Calculated properties

With DFT (PBEsol), we obtain for CrNiSb₂ (space group No. 194) (remark: not the ground state) a C13 of 66.04 GPa, a C33 of 153.8 GPa, a C44 of 72.54 GPa, a largest on-site spin moment of 2.267 μB, a VRH Poisson's ratio of 0.262 and an aggregate compressional wave velocity VP of 4.095 km/s. With DFT (PBEsol), we obtain for ordered CdBe₃S₂.₅Te₁.₅ (space group No. 156) an E_form of -0.55 eV per atom. Calculations on CrWNi10 (space group Cm) with PET-OMat-S (machine-learned potential) yield a Voigt–Reuss–Hill shear modulus of 77.75 GPa, a polycrystalline Young's modulus (Hill) of 207.3 GPa, a VRH Poisson's ratio of 0.333, an aggregate compressional wave velocity VP of 5.542 km/s, a transverse elastic wave velocity in the polycrystal of 2.771 km/s and an elastic Debye temperature θD of 413.1 K. Calculations on Mn₃CrHf₂ (space group No. 166) (under biaxial strain of +2.4% in the (10-10) plane) with DFT (PBEsol) yield a net magnetic moment μ of 0.30 Bohr magnetons per atom. With r2SCAN+rVV10, we obtain for ordered Hf₀.₅Zr₀.₅CuGa (space group No. 164) a density of states N(E) averaged over approximately EF ± 0.4 eV of 0.589 states/eV per atom. Calculations on CHN₅O₃ (space group No. 9) with r2SCAN+rVV10 (remark: doubtful) yield an electron band mass of 7.66 m_e. With DD-RSH-CAM, we obtain for In₂YKCl₆ (space group No. 146) (strained +1.5% in shear between [1-100] and [0001]) a calculated minimum direct band gap of 5.938 eV. With r2SCAN meta-GGA, we obtain for RaCr2Bi2 (space group I4/mmm) (at 0.5 GPa) a density of states N(E) averaged over approximately EF ± 0.2 eV of 0.485 states/eV per atom and a largest on-site spin moment of 3.976 μB. With r2SCAN meta-GGA, we obtain for Bi₂PbO₆ (space group No. 162) (in the CaBi₂O₆ lattice) an average nearest-neighbor distance of 2.142 Å and a mean Pb-site bond distance (CN = 6) of 2.455 Å. Calculations on C₂H₈N₄O₃ (space group No. 14) with r2SCAN+D3(BJ) yield a calculated Eg of 5.84 eV. With r2SCAN meta-GGA, we obtain for HfFeF₆ (space group No. 148) (remark: doubtful: it includes the strain energy of another functional's geometry) an E_form of -3.34 eV per atom. Calculations on AgScSe₂ (space group No. 164) (under biaxial strain of +2.25% in the (10-10) plane) with HSE06 hybrid DFT yield a c lattice constant of 6.827 Å, a calculated density of 5.734 g/cm3, an average nearest-neighbor distance of 2.734 Å, a shortest bond length from Ag to its first coordination sphere of 2.783 Å, a distance from silver to the furthest atom in its first coordination sphere of 3.006 Å and a relative change in the (10-10) interplanar spacing of -1.787 %. When unstrained AgScSe2 (orthorhombic, AgErSe2 type, P212121) is measured, the density is 5.33 g/cm³ (X-ray density). With r2SCAN meta-GGA, we obtain for AgTlO2 (space group R-3m) (+2.4% biaxial strain in the (11-20) plane) a c lattice constant of 19.66 Å, a calculated density of 8.572 g/cm3, an average nearest-neighbor distance of 2.149 Å, a shortest bond length from Ag to its first coordination sphere of 2.105 Å, a distance from silver to the furthest atom in its first coordination sphere of 2.105 Å and a relative change in the (11-20) interplanar spacing of -2.559 %. Measurements on unstrained AgTlO2 (3-layer polytype, R-3m) find a = 3.568, c = 18.818 Å (powder). With r2SCAN+rVV10, we obtain for Pt₂VS₄Te₂ (space group No. 12) (remark: doubtful: it includes the strain energy of another functional's geometry) an E_form of -0.51 eV per atom. With PET-OMat-S (machine-learned potential), we obtain for MoSn2O6 (space group P42/mnm) (remark: without LO-TO splitting) a highest optical phonon frequency at Γ of 693 1/cm. With DFT (PBEsol), we obtain for Au₄TiMg (space group No. 65) a density of states N(E) averaged over approximately EF ± 0.2 eV of 0.378 states/eV per atom, a Voigt–Reuss–Hill shear modulus of 46.00 GPa, a polycrystalline Young's modulus (Hill) of 125.1 GPa, a VRH Poisson's ratio of 0.359, an aggregate compressional wave velocity VP of 3.832 km/s and a transverse elastic wave velocity in the polycrystal of 1.795 km/s. Calculations on Mo3Pt5 (space group Cmmm) with r2SCAN meta-GGA yield an E_form of -0.22 eV per atom. With HSEsol, we obtain for AlSc₃ (space group No. 221) a C44 of 58.39 GPa, a VRH Poisson's ratio of 0.218, an aggregate compressional wave velocity VP of 6.466 km/s, a transverse elastic wave velocity in the polycrystal of 3.882 km/s and an elastic Debye temperature θD of 460.5 K. Calculations on AuCo₃Hf₄ (space group No. 6) with r2SCAN meta-GGA yield a volume per atom of 16.7 Å3/atom. Calculations on Pt₂TaS₂Se₄ (space group No. 156) with rev-vdW-DF2 yield a volume per atom of 20.9 Å3/atom. Calculations on ordered GeSe₀.₇₅Te₀.₂₅ (space group No. 6) (-1.6% uniaxial deformation along [010]) with rev-vdW-DF2 yield a directionally averaged hole effective mass (harmonic mean) of 0.315 m_e, a total energy per atom referenced to zero strain of 0.978 meV atom⁻¹ and a tension-positive uniaxial stress of -0.761 GPa. Calculations on Cu₄ZrIn (space group No. 216) with PET-OMAD-S (machine-learned potential) yield a Voigt–Reuss–Hill shear modulus of 34.55 GPa, a polycrystalline Young's modulus (Hill) of 95.10 GPa, a C11 of 150.2 GPa, a C12 of 116.7 GPa, a C44 of 55.84 GPa and a VRH Poisson's ratio of 0.376. With HSE06 hybrid DFT, we obtain for Mg2GaSbN4 (space group Pm) a volume per atom of 12.9 Å3/atom. With r2SCAN meta-GGA, we obtain for TlSbTe₂ (thallium antimony telluride) (space group No. 160) a calculated minimum direct band gap of 0.481 eV.